[N12] ScTi2N (R-3m): ΔEf = -0.8 eV per atom
[DFT-HSE06] ScY5Sb6 (C2/m) (remark: doubtful: it includes the strain energy of another functional's geometry): ΔEf = -1.3 eV per atom
[r2SCAN+SOC] TiSrH4 (R-3m): ΔEf = -0.4 eV per atom
[DFT-PBEsol] K2SnAs2 (Ibam): ΔEf = -0.4 eV per atom
[DFT-r2SCAN] Au8Ge (I4/mmm): ΔEf = 0.1 eV per atom
[r2SCAN+D4] AgIn2Cu3 (Amm2) (remark: doubtful: it includes the strain energy of another functional's geometry): ΔEf = 0.1 eV per atom
[DFT-HSE06] CuMg3Ba4 (P4/mmm): ΔEf = 0.0 eV per atom
[PET-MAD-S 1.6 (machine-learned potential)] La2AsTe (Cmme): ΔEf = -1.9 eV per atom
[DFT (LDA)] RhCoNb6 (Pm-3) (remark: doubtful: it includes the strain energy of another functional's geometry): ΔEf = -0.1 eV per atom
[DFT (LDA)] Al2Hg2MgCa (P-3m1) (remark: doubtful: it includes the strain energy of another functional's geometry): ΔEf = -0.5 eV per atom
[DFT-HSE06] Pt3V (Pmmn): ΔEf = -0.5 eV per atom [experimental value: Pt3V (I4/mmm): formation enthalpy = -110 kJ/mol (direct synthesis calorimetry at 1473 K)]
[DFT-HSE06] Ag3RuF7 (Cm) (remark: doubtful: it includes the strain energy of another functional's geometry): ΔEf = -1.5 eV per atom
[vdW-DF2] Sn2NbS6 (P-31m): ΔEf = -0.6 eV per atom
[PET-OMAD-S (machine-learned potential)] Sn4S6SeTe (P3m1) (remark: doubtful: it includes the strain energy of another functional's geometry): ΔEf = -0.4 eV per atom
[RPA@r2SCAN] Sn2In (I4/mmm) (remark: doubtful: it includes the strain energy of another functional's geometry): ΔEf = 0.1 eV per atom
[LAK] In4N2AsSb (P3m1): ΔEf = 0.0 eV per atom